In experiments on unstrained TiO2 (anatase, I41/amd), the smallest direct gap is 3.5 eV.
Q: What does PBE+U give for cubic TiO2 (titania) in Fd-3m (+3% biaxial strain in the (001) plane)?
A: The calculated min. direct gap is 3.302 eV.

In the lab, unstrained Fe0.333Co0.333Ni0.333 (alloy, Fm-3m) shows a saturation moment per atom of 1.702 μB (5 K, SQUID magnetometry).
Q: What does DFT (r2SCAN) give for tetragonal NiCoFe in I4mm (+2% biaxial strain in the (100) plane)?
A: The net magnetic moment μ is 1.80 μB per atom.

Q: What does MACE-MPA-0 (machine-learned potential) give for rhombohedral Mn3MoGe4 in R3?
A: The second-order elastic constant C44 is 72.27 GPa.

Task: estimate the optB88-vdW result for monoclinic InSb3Se3Te3 in Cm.
Answer: enthalpy of formation -0.21 eV/atom

Task: estimate the DFT (PBEsol) result for tetragonal MoGeSi in P4/mmm (+0.75% biaxial strain in the (001) plane).
Answer: length of lattice vector a 3.267 Å, unit-cell edge length c 7.975 Å, D_calc 7.676 g cm⁻³, mean nearest-neighbour distance 2.620 Å, shortest bond length from Si to its first coordination sphere 2.549 Å and d_max from Si to its first coordination shell 2.713 Å

Task: estimate the DFT (LDA) result for hexagonal SnLiSr in P63/mmc.
Answer: volume per atom 26.2 Å³ per atom

Task: estimate the hybrid DFT (HSE06) result for Al4SbAs3 in P-43m.
Answer: calculated min. direct gap 1.402 eV

Q: What does DFT (PBE) give for monoclinic PdPtTi2Si4 in Pm?
A: The volume per atom is 15.0 Å³ per atom.